| compound | symmetry | system | method | atomic volume [Å3/atom] | observed |
|---|---|---|---|---|---|
| rhombohedral ordered GaP<sub>0.6</sub>As<sub>0.4</sub> | R3m | -1.2% biaxial strain in the (0001) plane | PBE | 21.5 | - |
| rhombohedral InAlO<sub>3</sub> | R3c | -1% uniaxial strain along [1-100] | SevenNet-0 (machine-learned potential) | 10.5 | - |
| NiAs-type platinum monobismuthide | - | at 3 GPa | PBEsol | 22.1 | PtBi (P63/mmc) at ambient pressure: volume 22.13 Å³/atom (diffraction) |
| hexagonal CuPt | P-6m2 | - | WC | 13.5 | - |
| cubic SRO | Pm-3m | - | vdW-DF-C09 | 12.1 | SrRuO3 (Pnma): volume 12.08 Å³/atom (diffraction) |
| hexagonal yttrium nitride | P6<sub>3</sub>/mmc | - | PBEsol | 16.8 | YN (Fm-3m): volume 14.65 Å³/atom (diffraction) |
| In4AlBP6 | P3m1 | - | PET-OMAD-S (machine-learned potential) | 22.2 | - |
| w-indium nitride | - | - | LDA | 15.3 | volume 15.39 Å³/atom (diffraction) |
| monoclinic GeSi<sub>2</sub>O<sub>6</sub> | C2 | +0.5% biaxial strain in the (010) plane | rigid-ion Morse (force field) | 13.9 | - |
| rhombohedral CoCu<sub>2</sub>Al | R3m | - | EAM (force field) | 12.8 | - |
| CrCS | Pmn21 | - | PBEsol | 10.8 | - |
| SiGe | Ama2 | - | MACE-MPA-0 (machine-learned potential) | 21.7 | - |
| MgZnGe2O6 | R3 | - | MACE-MPA-0 (machine-learned potential) | 10.2 | - |
| 3R-gallium selenide | - | -2% biaxial strain in the (0001) plane | PBE+D3(BJ) | 23.9 | unstrained GaSe (P63/mmc): volume 24.24 Å³/atom (diffraction) |
| orthorhombic NbW<sub>2</sub>MoSe<sub>8</sub> | Imm2 | +1.5% biaxial strain in the (010) plane | GFN1-xTB (tight binding) | 19.1 | - |
| AlN | P63/mmc | started as NiAs type | MEAM (force field) | 9.0 | AlN (P63mc): volume 10.43 Å³/atom (diffraction) |